With DFT (PBEsol), we obtain for WMoC (tungsten molybdenum carbide) (space group I-4m2, tetragonal) a lattice parameter a of 4.270 Å, a unit-cell parameter c of 7.985 Å, a theoretical density of 13.32 g cm⁻³ and a mean NN distance of 2.068 Å.
Calculations on CrB-type CaSi with DFT (PBEsol) yield a lattice parameter a of 4.474 Å, a lattice constant b of 10.65 Å, a unit-cell parameter c of 3.863 Å, a theoretical density of 2.459 g cm⁻³ and a mean NN distance of 2.740 Å. Experimentally, CaSi (Cmcm) has a = 4.59, b = 10.795, c = 3.91 Å (diffraction, on the paper's own axes) and a density of 2.39 g/cm³.
Calculations on CaCd2Sb2 (calcium cadmium antimonide) (space group P-3m1, trigonal) with DFT (PBEsol) yield a lattice parameter a of 4.640 Å, a unit-cell parameter c of 7.484 Å, a theoretical density of 6.049 g cm⁻³ and a mean NN distance of 2.932 Å. When it is measured, a = 4.649, c = 7.597 Å (diffraction).
With DFT (PBEsol), we obtain for rock-salt SrO (space group Fm-3m) a lattice parameter a of 5.123 Å, a theoretical density of 5.120 g cm⁻³, a mean NN distance of 2.561 Å and a mean bond length at the Sr site for 6-fold coordination of 2.561 Å. As measured, SrO (Fm-3m) has a = 5.156 Å (cubic) and a density of 5.1 g/cm³ (cubic, 298 K).